DFT results

Within HSE12, cubic InPtZr$_6$ (space group Pm$\bar{3}$) (remark: without LO-TO splitting) is found to have a maximum zone-center phonon frequency (no LO-TO splitting) of 256 cm⁻¹. orthorhombic ordered Al$_{0.75}$Ga$_{0.25}$N (space group Amm2) was studied in RPA@r²SCAN, where its energy relative to the composition-weighted average of GaN and AlN in their P42/mnm forms equals 4.495 meV/atom. hexagonal AuEuGe (space group P$\bar{6}$m2) was studied in LDA (VWN), where its avg. Fermi velocity v$_F$ equals 1.998 10⁵ m/s, its spin polarization ratio near the Fermi energy equals 72.96 % and its largest local magnetic moment (spin contribution) equals 6.638 μB. marcasite FeS$_2$ was studied in r²SCAN (remark: without LO-TO splitting), where its maximum zone-center phonon frequency (no LO-TO splitting) equals 457 cm⁻¹. As measured, FeS2 (Pnnm) has a highest zone-centre phonon of 455 cm⁻¹ (Raman scattering). Within r²SCAN, orthorhombic In$_2$Ir$_2$B (space group Immm) (3 GPa) is found to have a lattice constant a of 3.297 Å, a unit cell dimension b of 5.568 Å, a unit cell dimension c of 8.535 Å, a density of 13.25 g/cm^3, a ⟨d$_{NN}$⟩ of 2.394 Å and a shortest Ir–neighbor distance in the first coordination shell of 2.115 Å. tetragonal GaTlLi$_2$S$_4$ (space group I$\bar{4}$) was studied in GGA-PBEsol, where its elastic stiffness coefficient c$_{33}$ equals 58.69 GPa, its elastic stiffness coefficient c$_{44}$ equals 26.53 GPa, its VRH Poisson's ratio equals 0.313, its v$_L$ (polycrystal) equals 3.988 km s⁻¹, its transverse wave speed c$_T$ in a polycrystalline solid equals 2.080 km s⁻¹ and its θ$_D$ from elastic constants equals 249.3 K. Within HSE, Zr3PbO8 (space group C222) is found to have a CBM effective mass of 1.91 mₑ. ringwoodite (Mg$_2$SiO$_4$) (biaxially strained by -1.2% in the (001) plane) was studied in rigid-ion Morse (force field), where its strain energy equals 2.904 meV/atom and its mean biaxial stress (tension positive) equals -4.101 GPa. CsBa2TlI6 (space group R3) was studied in PET-MAD-S 1.6 (machine-learned potential), where its elastic stiffness coefficient c$_{44}$ equals 2.62 GPa, its VRH Poisson's ratio equals 0.400, its v$_L$ (polycrystal) equals 1.903 km s⁻¹, its transverse wave speed c$_T$ in a polycrystalline solid equals 0.776 km s⁻¹ and its θ$_D$ from elastic constants equals 68.84 K. CaC2N2SeS (space group P-1) was studied in BLYP (remark: doubtful), where its CBM effective mass equals 1.21 mₑ. tetragonal ReMnNb$_{10}$ (space group I4/mmm) was studied in WC (remark: doubtful: it includes the strain energy of another functional's geometry), where its energy relative to the composition-weighted average of Nb$_5$Mn and Nb$_5$Re in their P4/mmm forms equals 3.584 meV/atom. Within HSE, orthorhombic Ni$_6$CuNb (space group Cmmm) (remark: without LO-TO splitting) is found to have a maximum zone-center phonon frequency (no LO-TO splitting) of 268 cm⁻¹.